compound; symmetry; case; theory; remark; result; experiment
CsCl-type MnPd; -; biaxially strained by +2.4% in the (001) plane; r2SCAN meta-GGA; not the ground state; "density of states N(E) averaged over approximately E_F ± 0.2 eV 0.371 states/eV per atom; ⟨v_F⟩ 6.855 10⁵ m/s; spin polarization near the Fermi level -32.68 %; largest local magnetic moment (spin contribution) 4.241 μB; orbital magnetic moment of the most magnetic element 0.000 μB; direction-averaged in-plane stress σ_ip (positive for tension) 1.201 GPa"; unstrained MnPd (CuAuI type, P4/mmm): ordered moment = 4.4 μB (for Mn, 298 K, neutron diffraction)
Ba2MnTeO6; P4/mmm; -; BEEF-vdW; -; "density of states N(E) averaged over approximately E_F ± 0.2 eV 0.104 states/eV per atom; spin polarization near the Fermi level 32.82 %; largest local magnetic moment (spin contribution) 3.730 μB"; Ba2MnTeO6 (Fm-3m): ordered moment = 4.34 μB (for Mn, 2.1 K, neutron powder diffraction)
TaNbCo2Si4; P-4m2; -; OFR2; -; density of states N(E) averaged over approximately E_F ± 0.2 eV 0.784 states/eV per atom; -
In3GaAs3P; P4/mmm; biaxially strained by -2.4% in the (001) plane; r2SCAN meta-GGA; -; "density of states N(E) averaged over approximately E_F ± 0.2 eV 0.489 states/eV per atom; strain energy E_s 13.82 meV per atom; direction-averaged in-plane stress σ_ip (positive for tension) -4.440 GPa"; -
Li4Pd2GaAl; P-6m2; -; r2SCAN meta-GGA; -; density of states N(E) averaged over approximately E_F ± 0.2 eV 0.391 states/eV per atom; -
Al3Te2Se2; C2/m; biaxially strained by +1.5% in the (100) plane; DFT (PBEsol); -; "density of states N(E) averaged over approximately E_F ± 0.2 eV 0.227 states/eV per atom; strain energy E_s 3.270 meV per atom; direction-averaged in-plane stress σ_ip (positive for tension) 1.510 GPa"; -
Au2NbSe; R-3m; -; vdW-DF3-opt2; -; "density of states N(E) averaged over approximately E_F ± 0.2 eV 0.676 states/eV per atom; ⟨v_F⟩ 3.779 10⁵ m/s"; -
ordered WSe0.5Te1.5; Pm; -; HSE06+D3(BJ); -; density of states N(E) averaged over approximately E_F ± 0.2 eV 0.112 states/eV per atom; -
Hf4TaC5; I4/m; -; r²SCAN+SOC; -; density of states N(E) averaged over approximately E_F ± 0.2 eV 0.166 states/eV per atom; -
As (arsenic); R-3m; -; HSE06+D3(BJ); -; density of states N(E) averaged over approximately E_F ± 0.2 eV 0.114 states/eV per atom; -
RuMo2SiN2; P4mm; -; vdW-DF-cx; -; density of states N(E) averaged over approximately E_F ± 0.2 eV 0.810 states/eV per atom; -
Ba2MnSeO6; P4/mmm; -; r²SCAN+rVV10; not the ground state; "density of states N(E) averaged over approximately E_F ± 0.2 eV 0.105 states/eV per atom; spin polarization near the Fermi level 37.78 %; largest local magnetic moment (spin contribution) 3.046 μB"; -
SbSe2; P-3m1; -; DFT-LDA; -; "density of states N(E) averaged over approximately E_F ± 0.2 eV 0.566 states/eV per atom; ⟨v_F⟩ 4.624 10⁵ m/s"; -
Sr2CoPO6; Fm-3m; -; MS-B86bl; -; "density of states N(E) averaged over approximately E_F ± 0.2 eV 0.438 states/eV per atom; spin polarization near the Fermi level -99.97 %; largest local magnetic moment (spin contribution) 2.865 μB"; -
FeCoSi; P63/mmc; -; PBEsol+SOC; -; "density of states N(E) averaged over approximately E_F ± 0.2 eV 1.044 states/eV per atom; largest local magnetic moment (spin contribution) 1.879 μB; magnitude of the largest atomic orbital magnetic moment 0.057 μB"; -
SrNiPdSi; P63mc; -; DFT (PBEsol); -; "density of states N(E) averaged over approximately E_F ± 0.2 eV 0.551 states/eV per atom; energy relative to the R3m phase -1.24 meV per atom"; -